Simulation summary

cubic NaPbI3 (sodium lead iodide) in Pm-3m | revTPSS | calculated band gap: 1.29 eV
Pb3Zn2SeTe4 in C2/m | r2SCAN | volume: 32.3 Å³/atom
rhombohedral Re2Co4TlGa intermetallic in R-3m | PET-OMat-S (machine-learned potential) (remark: not the ground state) | volume: 13.7 Å³/atom
MnI2 (manganese iodide), two-dimensional crystal | MACE-MPA-0 (machine-learned potential) (remark: not the ground state; without LO-TO splitting) | top optical phonon: 185 cm-1
beta-GaInO3, +1.6% equibiaxial strain in (001) | PBEsol | volume: 12.6 Å³/atom; vs expt.: unstrained GaInO3 (P63/mmc): volume = 11.42 Å³/atom (diffraction)
hexagonal Hf2ZrMoN4 (hafnium zirconium molybdenum nitride) in P-6m2, P-6m2 ordering, 14% unlike pairs | PET-OMAD-S (machine-learned potential) | transverse speed of sound in a polycrystal: 3.422 km/s | elastic Debye temperature: 505.1 K
Hf3S4Se2, two-dimensional crystal, in-plane uniaxial ε = -1%, ⊥ shortest lattice translation | SevenNet-0 (machine-learned potential) | energy relative to the unstrained cell: 0.680 meV/atom | uniaxial stress, positive in tension: -0.557 N/m
orthorhombic BaAg2SnS4 (barium silver tin sulfide) in I222 | WC | calculated band gap: 0.46 eV; vs expt.: band gap = 1.77 eV (powder, UV-Vis-NIR diffuse reflectance)
W3NbO8 in P2/m | r2SCAN | energy of formation: -2.18 eV/atom
tetragonal Ag2FBr in P4/mmm | PBEsol | calculated band gap: 0.00 eV
trigonal Pb8C7Ge in P3m1 | LDA (remark: doubtful: it includes the strain energy of another functional's geometry) | energy of formation: 1.39 eV/atom
tetragonal Pb2ZrSnO6 (lead zirconium tin oxide) in P4mm | PBEsol | calculated smallest direct gap: 2.532 eV